{"compound": "cyclo[CH(SiCl)CHCHCHCH] adsorbed on Si-terminated NiSi2(111)", "method": "optB88-vdW//rev-vdW-DF2", "remark": "the same calculation in rev-vdW-DF2 missed its lab check", "formation energy w.r.t. HCl(g) + SiH4(g) + CH4(g) + H2(g) [eV]": 3.94}
{"compound": "cubic tantalum mononitride", "space_group": "Fm-3m, #225", "system": "tensile loading in the [110] direction, uniaxial stress state", "method": "r²SCAN", "remark": "in r2SCAN the structure is unstable, or nearly so, even before it's strained", "transverse strain ε_⊥ orthogonal to [001] and the load under an applied tensile strain of 7.5% [%]": -5.2}
{"compound": "electron-induced fragmentation of gas-phase NiF into F⁺, a neutral nickel atom and 2 outgoing electrons", "method": "PBE0-D3(BJ)//ωB97X-D3(BJ)", "remark": "not checked against measurements", "thermochemical threshold E_th(0 K) [eV]": 21.58}
{"compound": "bare Ru(0001) slab", "system": "reaction Ru(chd)(CO)3 → Ru(chd)(CO)2* + CO* (Ru(chd)(CO)3 = tricarbonyl(1,3-cyclohexadiene)ruthenium) at a full inhibitor layer of ethanol (bound by EtOH → C2H5O* + ½ H2; 5.7 per nm²), at a gas pressure of 10 Pa, in a 1.57 nm² simulation cell", "method": "transition-state theory on r2SCAN+rVV10", "remark": "not checked against measurements; from a constrained structure, not a true saddle; the inhibitors move aside, over an unknown barrier; the top may be a constrained point on the way into the layer; with estimated vibrations", "Arrhenius parameter E_a for the rate constant from the adsorbed state at 250 °C [eV]": 0.75, "log10 of the pre-exponential factor for the reaction from the adsorbed state in s⁻¹ at 250 °C": 12.1, "log10 of the rate constant from the adsorbed state in s⁻¹ at 250 °C": 4.8, "log10 of the reactive sticking probability at 250 °C": -9.7}
{"compound": "B2 ScZn", "measured": "formation enthalpy -83 kJ/mol (298 K, high-temperature direct synthesis calorimetry)", "method": "optB88-vdW//rev-vdW-DF2", "remark": "not checked against measurements", "formation energy from the elements [eV/atom]": -0.4}
{"compound": "gaseous GaF(OH)", "system": "name: fluoro(hydroxo)gallium", "method": "PBE0-D3(BJ)//ωB97X-D3(BJ)", "remark": "not checked against measurements", "vertical ionization energy [eV]": 9.63, "adiabatic ionisation potential (AIP) [eV]": 8.52, "EA_v [eV]": 1.90, "electron affinity (adiabatic) [eV]": 2.38, "vertical electron detachment energy of the anion [eV]": 2.84}
{"compound": "cyclo[C(CH3)(O)CHCHCHCHCH] adsorbed on Mo(110)", "method": "optB88-vdW//rev-vdW-DF2", "remark": "the same calculation in rev-vdW-DF2 missed its lab check", "formation energy relative to CH4(g), H2O(g) and H2(g) [eV]": 4.31}
{"compound": "Rh", "space_group": "Fm-3m", "system": "randomly placed Si atoms on Rh sites, 12.0 per 100 lattice sites", "method": "r2SCAN on PBEsol geometries", "approx. Rh share of PDOS(E_F) [%]": 100, "approx. Si share of PDOS(E_F) [%]": 0.0}
{"compound": "Rh atom dissolved interstitially in amorphous Ta50Si20N30", "system": "atom relaxed after insertion at the largest voids, unweighted mean over sites", "method": "RPBE on r2SCAN geometries", "remark": "not checked against measurements; a learned potential made the glass; the glass settled further at some sites", "dissolution energy relative to bulk Rh [eV]": -0.68}
{"compound": "ZnInGaO4", "space_group": "R3m", "system": "La on Zn's site, with the pure elements as reservoirs", "method": "rev-vdW-DF2 with HSE06 band edges", "remark": "not checked against measurements", "formation energy for E_F in the middle of the band gap [eV]": -4.21, "equilibrium charge state for a mid-gap Fermi level [e]": 1}
{"compound": "amorphous In-Ga-Zn oxide (In:Ga:Zn = 2:1:3)", "system": "O atom (bonded to 1 In and 2 Zn; 3.39 Å from the defect) at an O vacancy (charge 0; the missing O was bonded to 1 In, 2 Ga and 1 Zn; nearest metals Ga at 1.5 Å, In at 1.9 Å, Zn at 2.0 Å, Ga at 2.4 Å and In at 3.2 Å)", "method": "r²SCAN", "remark": "such values missed their lab check; a learned potential made the glass", "nuclear quadrupole coupling constant C_Q of ¹⁷O [MHz]": 5.30, "η_Q": 0.36}
{"compound": "adsorbed CH3CHCH2 on Si-terminated NbSi2(10-12)", "method": "rev-vdW-DF2", "remark": "this method missed its lab check on binding energies", "free energy of adsorption with harmonic vibrational contributions at 200 °C and 10 Pa [eV]": 0.26, "free energy of adsorption with harmonic vibrational contributions at 300 °C and 10 Pa [eV]": 0.54, "free energy of adsorption with harmonic vibrational contributions at 400 °C and 10 Pa [eV]": 0.81}